{"compound": "BaIn2Sb4", "space_group": "Pnma", "method": "r²SCAN+rVV10", "rise of the highest Raman-active line for 1% of linear compression [cm⁻¹]": 4.41}
{"compound": "Li2GeSe3", "space_group": "Cmc21", "system": "(110) surface", "method": "r²SCAN", "surface energy [J/m²]": 0.3}
{"compound": "Ca3MoO6", "space_group": "R-3", "method": "r²SCAN", "static dielectric constant": 16}
{"compound": "pyrochlore lanthanum cerate", "method": "r²SCAN", "volume [Å³ per atom]": 16}
{"compound": "Lu3AlO6", "space_group": "R-3", "method": "DD-RSH-CAM with spin-orbit coupling", "computed excess of the least direct gap over the band gap by DD-RSH-CAM [eV]": 0.17}
{"compound": "NdMgNi4", "space_group": "F-43m", "method": "r²SCAN", "density [g/cm³]": 7.74, "energy above competing phases [meV/atom]": -33, "states at Fermi level [per eV per atom]": 0.56}
{"compound": "SrIr2O6", "space_group": "P-31m", "method": "r²SCAN", "formation energy [eV per atom]": -1.4}
{"compound": "Mg3ZnTe4", "space_group": "P-43m", "system": "temperature: 300, grain: 1000", "method": "r²SCAN+rVV10", "lattice thermal conductivity in its best direction at 300 K by the Boltzmann equation in r2SCAN [W/(m K)]": 11.03, "mean lattice thermal conductivity with one isotope of each element at 300 K by the Boltzmann equation in r2SCAN [W/(m K)]": 11.46, "share of the heat-carrying phonons' scattering that is by four-phonon collisions at 300 K by the Boltzmann equation in r2SCAN [%]": 18.8, "free path beyond which half of the heat is carried at 300 K by the Boltzmann equation in r2SCAN [nm]": 193.1, "lattice thermal conductivity along a at 300 K by the Boltzmann equation in r2SCAN [W/(m K)]": 11.03, "lattice thermal conductivity along b at 300 K by the Boltzmann equation in r2SCAN [W/(m K)]": 11.03}
{"compound": "Zr6CoBi2", "space_group": "P-62m", "method": "r²SCAN", "formation energy [eV per atom]": -0.4}
{"compound": "Y2Hf2N3", "space_group": "C2/m", "system": "(20-1) surface", "method": "r²SCAN", "surface energy [J/m²]": 1.9}
{"compound": "GaAlBr4", "space_group": "Pnna", "method": "HSE06", "net magnetic moment [μB per atom]": 0.0}
{"compound": "Dy3GaS6(221) slab", "space_group": "Cmc21", "method": "r²SCAN+rVV10", "surface energy [J/m²]": 0.8}
{"compound": "Co3Ni13(111) slab", "space_group": "Im-3m", "method": "r²SCAN+rVV10", "work function [eV]": 5.0}
{"compound": "NaCd4As3", "space_group": "R-3m", "method": "r²SCAN", "volume [Å³ per atom]": 25, "observed": "volume = 24.12 Å³/atom (200 K, diffraction)"}
{"compound": "Pr3As2S", "space_group": "Immm", "method": "r²SCAN", "volume [Å³ per atom]": 27}
{"compound": "TiSnSi", "space_group": "C2/c", "method": "Eliashberg theory (on r²SCAN's linear response, with PBEsol's spin-orbit correction)", "Sommerfeld coefficient γ in r2SCAN, with any correction for spin-orbit coupling [mJ/(mol K²)]": 3.77, "superconducting temperature by anisotropic Eliashberg theory in r2SCAN, with any correction for spin-orbit coupling [K]": 0.3, "electron-phonon coupling λ": 0.40, "superconducting temperature by isotropic Eliashberg theory [K]": 0.2, "London penetration depth without defects in r2SCAN, with any correction for spin-orbit coupling [nm]": 51, "coherence length without defects in r2SCAN, with any correction for spin-orbit coupling [nm]": 2477}
{"compound": "Zn3Te2Se", "space_group": "Imm2", "method": "r²SCAN+rVV10", "formation energy [eV per atom]": -0.6}
{"compound": "NaPrO2", "space_group": "I41/amd", "method": "a model fitted to full electron-phonon transport (PBEsol, on bands fitted to HSE06's)", "best power factor with electrons, as a mean over directions, by a model fitted to full matrix elements [μW/(cm K²)]": 2.5}
{"compound": "Cu2ZnSiTe4", "space_group": "I-4", "system": "temperature: 300", "method": "Boltzmann equation in r²SCAN", "mean lattice thermal conductivity at 300 K by the Boltzmann equation in r2SCAN [W/(m K)]": 7.76, "lattice thermal conductivity in its worst direction at 300 K by the Boltzmann equation in r2SCAN [W/(m K)]": 7.72, "ratio of the best direction's lattice thermal conductivity to the worst's at 300 K by the Boltzmann equation in r2SCAN": 1.01, "mean width of the phonons, as a share of their frequency, at 300 K by the Boltzmann equation in r2SCAN [%]": 1.10, "share of the lattice thermal conductivity that is tunnelling between modes at 300 K by the Boltzmann equation in r2SCAN [%]": 1.00}
{"compound": "EuGe2-type calcium disilicide(01-11) slab", "space_group": "P-3m1", "method": "r²SCAN", "work function [eV]": 4.0}
{"compound": "HfNb3C4", "space_group": "Pm-3m", "method": "r²SCAN, from the optical spectrum", "plasma energy of the free electrons [eV]": 6.74}
{"compound": "BaIrIn4", "space_group": "Pmma", "method": "r²SCAN", "computed band gap [eV]": 0.0}
{"compound": "Ag2Si", "space_group": "Fm-3m", "method": "G0W0 from r²SCAN", "lifetime of electrons at 2 eV by G0W0 [fs]": 5.5, "inelastic mean free path of electrons at 2 eV by G0W0 [nm]": 4.6, "inelastic mean free path of electrons at 5 eV by G0W0 [nm]": 2.6, "lifetime of holes at 2 eV by G0W0 [fs]": 6.4, "inelastic mean free path of holes at 2 eV by G0W0 [nm]": 5.2}
{"compound": "In2TeS4", "space_group": "I4/m", "system": "(101) surface", "method": "r²SCAN", "surface energy [J/m²]": 0.3}
{"compound": "cadmium(II) oxalate (CdC2O4)", "space_group": "P21/c", "method": "r²SCAN", "computed band gap [eV]": 3.8}
{"compound": "LaBiS3", "space_group": "P21/m", "method": "r²SCAN+rVV10", "density [g/cm³]": 5.68, "energy above competing phases [meV/atom]": 45, "cohesive energy [eV/atom]": 4.66}
{"compound": "MgIrF6", "space_group": "R-3", "method": "r²SCAN", "remark": "the magnetic order is undecided", "largest atomic moment [μB]": 0.52, "magnetisation [T]": 0.12, "lead of parallel spins over the best other order [meV per magnetic atom]": 0.0}
{"compound": "Ni4SnGe3", "space_group": "Imm2", "method": "r²SCAN", "density [g/cm³]": 8.19, "energy above competing phases [meV/atom]": 32, "cohesive energy [eV/atom]": 4.41, "states at Fermi level [per eV per atom]": 0.47}
{"compound": "AgZnInSe3", "space_group": "C2221", "method": "HSE06", "formation energy [eV per atom]": -0.6}
{"compound": "NbMnB3", "space_group": "Cmcm", "method": "r²SCAN", "net magnetic moment [μB per atom]": 0.0}
{"compound": "PtTe5", "space_group": "P2/m", "method": "r²SCAN+rVV10", "shear modulus [GPa]": 25, "Young's modulus [GPa]": 62}
{"compound": "columbite-type calcium metaniobate", "system": "temperature: 300", "method": "Boltzmann equation in PBEsol", "mean lattice thermal conductivity at 300 K by the Boltzmann equation in PBEsol [W/(m K)]": 3.48, "lattice thermal conductivity in its worst direction at 300 K by the Boltzmann equation in PBEsol [W/(m K)]": 2.67, "ratio of the best direction's lattice thermal conductivity to the worst's at 300 K by the Boltzmann equation in PBEsol": 1.89, "mean width of the phonons, as a share of their frequency, at 300 K by the Boltzmann equation in PBEsol [%]": 2.21, "share of the lattice thermal conductivity that is tunnelling between modes at 300 K by the Boltzmann equation in PBEsol [%]": 16.50}